Simulation summary

According to rev-vdW-DF2, ordered Sn₀.₇₅Ge₀.₂₅O (Cm) (external pressure of 6 GPa) has a volume of 15.0 Å³ per atom. According to LDA (VWN), γ-TiCu (P4/nmm) has a calculated band gap of 0.00 eV. At the PBE+D3(BJ) level, C7 Ge1 Si4 (P6̄) shows a bulk modulus of 104 GPa. According to PBE+D3, anatase-type tin(IV) oxide (I4₁/amd) (+1.2% equibiaxial strain in (001)) has a mean electron effective mass of 0.23 electron masses. Experiment gives unstrained SnO2 (P42/mnm) an electron mass of 0.3 m_e (density-of-states). At the LDA level, Ge1 O4 Ti1 (P4̄2₁m) (using the SnGeO₄ cell parameters) shows a mean electron effective mass of 1.57 electron masses. At the r2SCAN level, zinc blende cadmium monosulfide (F4̄3m) shows a volume of 25.5 Å³ per atom. When CdS (F-43m) is measured, the volume is 24.81 Å³/atom (diffraction). At the optB88-vdW level, MgGeO₃ (magnesium metagermanate) (C2/m) shows a calculated band gap of 2.08 eV. When MgGeO3 (Pbca) is measured, the optical gap is 5.68 eV (polycrystal, 295 K, diffuse reflectance). At the r2SCAN level, Mo1 N2 Nb1 (P6̄m2) shows a density of states within about 0.2 eV of the Fermi level of 0.474 states/eV per atom and a mean Fermi velocity of 3.812 10⁵ m/s. At the r2SCAN level, Ge2 Ni1 Ru1 (P2₁) (+1.5% equibiaxial strain in (010)) (remark: doubtful: it includes the strain energy of another functional's geometry) shows an energy relative to the unstrained cell of 10.27 meV/atom. According to GLLB-SC, Ge5 Hf1 N8 (I4̄) has a calculated band gap of 2.72 eV. According to PBE, Ba1 Mn1 Sb2 (I4/mmm) (-1.2% equibiaxial strain in (001)) (remark: not the ground state) has a density of states within about 0.2 eV of the Fermi level of 0.773 states/eV per atom, a spin polarisation near the Fermi level of -26.78 %, a largest spin moment on one atom of 3.851 μB, an energy relative to the unstrained cell of 2.076 meV/atom and a mean in-plane stress, positive in tension of -0.913 GPa. As measured, Ba1 Mn1 Sb2 (I4/mmm) has an ordered moment of 3.95 μB (for Mn, at 4 K, by neutron diffraction, on a single crystal). At the PBE level, GeSi3 (R3m) shows a volume of 21.3 Å³ per atom. At the r²SCAN+rVV10 level, Sr2HfTiO6 (P4/mmm) shows a volume of 12.8 Å³ per atom. At the LDA level, ordered CsNbI₁.₅Br₁.₅ (Amm2) (+0.5% equibiaxial strain in (001)) shows an energy relative to the unstrained cell of 0.208 meV/atom and a mean in-plane stress, positive in tension of 0.206 GPa. According to PET-OMAD-S (machine-learned potential), Ag2 Cd1 (I4/mmm) ((001) biaxial strain, ε∥ = +1.5%, ε⊥ = 0) has an energy relative to the unstrained cell of 4.464 meV/atom and a mean in-plane stress, positive in tension of 2.599 GPa. According to PBE, Se4 V1 Y1 (Cmc2₁) (external pressure of 1.5 GPa) has a volume of 23.3 Å³ per atom.